* MnFe2Co (Pmmm, No. 47), -1.5% uniaxial strain parallel to [100]: PBEsol theoretical band gap 0.00 eV
* rhombohedral Bi2Se3 (R-3m): PBE+D4 volume 28.1 Å³ per atom [experiment: volume = 28.38 Å³/atom (diffraction)]
* TlGaSeTe (P-6m2): AM05 (remark: doubtful: it includes the strain energy of another functional's geometry) formation energy -0.23 eV per atom
* Mg2AsBr (R3m, No. 160): r2SCAN theoretical band gap 0.53 eV
* YScPt2Ga10 (Pmmm): optB88-vdW volume 18.7 Å³ per atom
* GaAlAs2 (P1): PET-OMAD-S (machine-learned potential) volume 22.8 Å³ per atom
* fcc Rh: PBEsol density of states within about 0.2 eV of the Fermi level 1.272 states/eV per atom, mean Fermi velocity 6.198 10⁵ m/s
* In4P2BiSb (R3m, No. 160): r2SCAN formation energy -0.18 eV per atom
* TaNb3W4Mo4 (Cm, No. 8), -3% uniaxial strain parallel to [100]: SevenNet-0 (machine-learned potential) volume 16.7 Å³ per atom
* WSSe (P-3m1, No. 164): HSE06@PBE theoretical band gap 1.16 eV [experiment: WSSe (P3m1): optical gap = 1.89 eV (film, 1 layer, 4 K, reflectance contrast and photoluminescence)]
* ordered Hf0.6Zr0.4N (R-3m, No. 166), -2% uniaxial strain parallel to [1-100]: PBEsol volume 11.4 Å³ per atom
* Hf2NbGeO8 (C2/m): SevenNet-0 (machine-learned potential) formation energy -2.63 eV per atom